Simulation summary

When a 2D sheet of WMoSeSTe2 is calculated with PET-OMat-S (machine-learned potential), the formation energy is -0.42 eV per atom.
When the (110) surface plane of SiCO4 in No. 20 (13.3 Å thick film) is calculated with PBE+D3(BJ) (remark: doubtful: it includes the strain energy of another functional's geometry), the E_surf is 0.45 J/m^2.
We ran PBEsol on Si2CGe in No. 156 and found that its near-Fermi-level density of states (DOS, window half-width ≈ 0.4 eV) is 0.216 states/eV per atom.
When K2BaSnO4 in No. 2 is calculated with LAK, the calculated bandgap energy is 2.23 eV.
We ran r2SCAN+D3(BJ) on the (11-20) surface plane of wurtzite AlP in No. 186 (5.8 Å thick film) (remark: doubtful: it includes the strain energy of another functional's geometry) and found that its E_surf is 1.15 J/m^2.
When hexagonal MoSi2 is calculated with PBEsol, the calculated electronic gap between occupied and empty levels is 0.037 eV.
We ran LDA on Ti5SnN6 in No. 12 and found that its near-Fermi-level density of states (DOS, window half-width ≈ 0.4 eV) is 0.454 states/eV per atom.
When a 2D sheet of WMoSe4 in No. 59 (1-layer) is calculated with r2SCAN+D3(BJ), the calculated bandgap energy is 1.60 eV. When Mo0.5W0.5Se2 (monolayer, P63/mmc) is measured, the optical gap is 1.57 eV (monolayer, 300 K, photoluminescence).
We ran r2SCAN+rVV10 on a 2D sheet of orthorhombic PbO (2-layer slab) and found that its CBM effective mass is 0.37 m₀.
When Ta at the Nb position (TaNb) in WNbSi4 in No. 12 (sublattice concentration 1/6) is calculated with PBE, the substitution energy is 0.20 eV.
We ran WC on a (100) thin film of ZrO2 (approximately 9 Å thick, with Hf on the outermost Zr sites) and found that its electron affinity (EA) is 2.00 eV.
When the (110) surface plane of CaF2-type CoSi2 (5.7 Å thick film) is calculated with PBE, the E_surf is 1.67 J/m^2.